Simulation summary

With DFT-PBE, we obtain for 2H delafossite AlCuO2 (external pressure of 3 GPa) an average volume per atom of 10 Å³/atom. In the lab, AlCuO2 (P63/mmc) at ambient pressure shows a volume of 9.99 Å³/atom (diffraction).
Calculations on monoclinic Ni2Pt2GeSi3 (Pm) ([010] axis strained uniaxially by +0.8%) with DFT-PBE yield an a-axis length of 5.427 Å, a lattice constant b of 3.569 Å, a unit cell dimension c of 5.908 Å, a D_calc of 9.640 g/cm³, an average nearest-neighbour interatomic distance of 2.379 Å and a shortest Si–X distance (X in the first shell) of 2.355 Å.
With DFT-PBEsol, we obtain for orthorhombic PdSn (biaxially strained by +0.5% in the (010) plane) an average DOS within approximately ±0.2 eV of the Fermi level of 0.239 states/eV per atom, a strain energy E_s of 0.306 meV/atom and a ⟨σ_∥⟩ (tension positive) of 0.381 GPa.
Calculations on antifluorite Li2Se (Fm-3m) with DFT-PBE yield an incompressibility of 34 GPa.
With SevenNet-0 (machine-learned potential), we obtain for TaCrN2 (P-6) (remark: without LO-TO splitting) a top zone-centre optical mode of 554 cm^-1.
Calculations on Ag (P6/mmm) with DFT-PBEsol (remark: without LO-TO splitting) yield a top zone-centre optical mode of 178 cm^-1.
With SevenNet-0 (machine-learned potential), we obtain for tetragonal TiZrCrN3 (I4mm) (remark: without LO-TO splitting) a top zone-centre optical mode of 547 cm^-1.
With DFT-PBEsol, we obtain for tetragonal CaFe2P2 (I4/mmm) an average volume per atom of 14 Å³/atom. As measured, it has a volume of 14.84 Å³/atom (diffraction).
With DFT-PBEsol, we obtain for PtPd2Ni3Si3 (Pm) (-1% biaxial strain in the (001) plane) an average DOS within approximately ±0.2 eV of the Fermi level of 0.230 states/eV per atom.
With DFT-PBEsol, we obtain for SnGeN2 (Ima2) (+1.5% biaxial strain in the (001) plane, other dimensions held) an orientationally averaged effective hole mass (harmonic average) of 0.603 m0, a strain energy E_s of 4.303 meV/atom and a ⟨σ_∥⟩ (tension positive) of 3.709 GPa.
Calculations on trigonal Se (P3221) (at 1 GPa) with DFT (LDA) yield an average volume per atom of 22 Å³/atom. In the lab, Se (P3121) at ambient pressure shows a volume of 26.10 Å³/atom (diffraction).
Calculations on GaAl2B2N5 (Cm) with DFT-PBEsol (remark: doubtful) yield an orientationally averaged effective hole mass (harmonic average) of 0.835 m0.